Q: What does PBEsol give for NaSe [P6$_3$/mmc, No. 194]?
A: The atomic volume is 24.8 Å3/atom.

Q: What does HSEsol give for ScNb$_2$B$_6$ [P6/mmm, No. 191]?
A: The atomic volume is 9.1 Å3/atom.

Task: estimate the optB86b-vdW result for LaCu$_2$Ni$_3$ [P6/mmm, No. 191].
Answer: atomic volume 14.5 Å3/atom

Q: What does PBEsol give for ZrNbWAl$_9$ [Fmm2, No. 42]?
A: The atomic volume is 15.8 Å3/atom.

Q: What does GFN1-xTB (tight binding) give for SnGe$_6$C [R3m, No. 160]?
A: The atomic volume is 21.8 Å3/atom.

In experiments on Sb2O5 (C2/c), the volume is 11.37 Å³/atom (diffraction).
Task: estimate the PBEsol result for Sb$_2$O$_5$ [Fdd2, No. 43].
Answer: atomic volume 14.4 Å3/atom

Task: estimate the PBEsol result for SnSiP$_2$ [I-42d, No. 122].
Answer: atomic volume 20.7 Å3/atom

Q: What does LDA give for Ba$_4$N$_2$FBr [R-3m, No. 166]?
A: The atomic volume is 24.2 Å3/atom.

In experiments on unstrained ScVO4 (I41/amd), the volume is 11.72 Å³/atom (diffraction).
Task: estimate the PET-OMat-S (machine-learned potential) result for scheelite-type ScVO$_4$ [I4$_1$/a, No. 88] (-1.5% biaxial strain in the (001) plane).
Answer: atomic volume 10.7 Å3/atom

Task: estimate the r2SCAN result for Ag$_3$InGa$_2$O$_6$ [C2/m, No. 12].
Answer: atomic volume 12.8 Å3/atom

Task: estimate the r2SCAN result for CoPt$_2$Si$_6$ [P-3m1, No. 164].
Answer: atomic volume 14.7 Å3/atom

Q: What does optPBE-vdW give for Li$_2$AgAsS$_4$ [I-42m, No. 121]?
A: The atomic volume is 21.4 Å3/atom.

Task: estimate the MACE-MPA-0 (machine-learned potential) result for K2TaNbO6 [Imm2] (+2% biaxial strain in the (010) plane).
Answer: atomic volume 13.8 Å3/atom

Q: What does r2SCAN give for Al$_5$P$_2$AsSb$_2$ [R3m, No. 160] (-3% biaxial strain in the (0001) plane)?
A: The atomic volume is 23.3 Å3/atom.

As measured, unstrained MgAl2O4 (Fd-3m) has a volume of 9.42 Å³/atom (diffraction).
Task: estimate the r2SCAN result for calcium titanate-type MgAl$_2$O$_4$ (+1% uniaxial strain along [001]).
Answer: atomic volume 8.6 Å3/atom

Task: estimate the TM result for Ca3AsIBr2 [P4/mmm].
Answer: atomic volume 30.7 Å3/atom